DFT results

According to MVS, RbNaO (space group F4̄3m, no. 216) has an onset of strong absorption (10 per μm) of 3.247 eV, a reflectance at 589 nm of 9.221 %, a refractive index at 589 nm of 1.872, an extinction coefficient at 589 nm of 0.000, a refractive index at 193 nm of 1.800 and an extinction coefficient at 193 nm of 0.383. At the LC-ωPBE level, ZrS3 (space group P21/m) shows a computed band gap of 6.91 eV. In the lab, it shows a band gap of 1.91 eV. At the r²SCAN+rVV10 level, Ba2AlNbO6 (space group P4/mmm) (remark: doubtful) shows an electron effective mass of 0.44 electron masses. According to hybrid DFT (HSE06), ScAsTe (space group P4/nmm) has a computed band gap of 0.00 eV. According to GAM, Rb₄BeAs₂ (space group R3̄m, no. 166) has an electron effective mass of 0.25 electron masses. According to DFT (PBEsol), TiIrCoGe (space group I4̄m2, no. 119) (+2% strain applied along the [001] axis) (remark: without LO-TO splitting) has a highest zone-center phonon of 297 cm⁻¹. At the DFT (PBEsol) level, dhcp Pd shows a lowest optical phonon at the zone centre (negative if imaginary) of 57.14 cm⁻¹. According to PET-OMAD-S (machine-learned potential), BeCu₂GeTe₄ (space group I4̄2m, no. 121) (in the BeCu₂SiTe₄ lattice) has a lowest optical phonon at the zone centre (negative if imaginary) of 61.66 cm⁻¹. At the rVV10 level, HfPtSSe₃ (space group P3m1, no. 156) shows a lowest optical phonon at the zone centre (negative if imaginary) of 23.26 cm⁻¹. According to DFT (r2SCAN), CuAlSeS (space group Cm, no. 8) has a density of states within about 0.4 eV of the Fermi level of 0.097 states/eV per atom, a highest zone-centre vibration of the computed cell of 502.6 cm⁻¹ and an energy of mixing from CuAlSe2 and CuAlS2 in the P3m1 structure of 14.72 meV/atom. At the PET-OMAD-S (machine-learned potential) level, ordered BeSe₀.₅Te₀.₅ (space group I4̄2d, no. 122) shows a formation energy of -0.56 eV per atom. At the HISS level, pyrite-type SnO₂ (space group Pa3̄, no. 205) (under +2.25% shear between [110] and [001]) shows a lowest optical phonon at the zone centre (negative if imaginary) of 121.5 cm⁻¹. At the hybrid DFT (HSE06) level, Be₂CuAlTe₄ (space group I4̄2m, no. 121) (1.5 GPa) shows a lowest optical phonon at the zone centre (negative if imaginary) of 77.38 cm⁻¹. At the DFT (PBEsol) level, pyrite-type SiN₂ shows a lowest optical phonon at the zone centre (negative if imaginary) of 402.2 cm⁻¹, a mean lattice thermal conductivity at 300 K of 214.4 W/(m K) and a mean lattice thermal conductivity at 300 K with a single isotope of each element of 232.0 W/(m K). According to DFT (r2SCAN), L12-ordered CoPt₃ (under +2.4% shear between [110] and [001]) (remark: without LO-TO splitting) has a highest zone-center phonon of 203 cm⁻¹. According to hybrid DFT (HSE06), RbScMnCl₆ (space group P312, no. 149) (remark: without LO-TO splitting) has a highest zone-center phonon of 318 cm⁻¹. At the DFT (r2SCAN) level, Ti₃CoIr₂Al₆ (space group Cmmm, no. 65) (10 GPa) shows a volume of 13.7 Å³ per atom. According to DFT (PBEsol), Ba2V3O9 (space group P21) (+0.5% biaxial strain in the (001) plane) has a volume of 14.8 Å³ per atom. As measured, unstrained Ba2V3O9 (P21) has a volume of 14.70 Å³/atom (diffraction). According to HSEsol+SOC, IrAgCuGa (space group F4̄3m, no. 216) (in the IrPdCuGa lattice) has a density of states within about 0.2 eV of the Fermi level of 0.281 states/eV per atom and a mean Fermi velocity of 8.852 10⁵ m/s. According to PET-OMat-S (machine-learned potential), ZrTi₃Au₄Al₄ (space group C2/m, no. 12) has an elastic Debye temperature of 317.8 K. According to SevenNet-0 (machine-learned potential), YIn₂AlN₄ (space group Cmmm, no. 65) has a volume of 12.3 Å³ per atom. At the hybrid DFT (HSE06) level, MgZn₄Se₄Te (space group Cm, no. 8) shows a volume of 24.9 Å³ per atom. According to MS1, SiC (space group Amm2, no. 38) has a density of states within about 0.2 eV of the Fermi level of 0.153 states/eV per atom. At the DFT (PBEsol) level, YCuAl₅ (space group P4/mmm, no. 123) shows a bulk modulus of 85 GPa.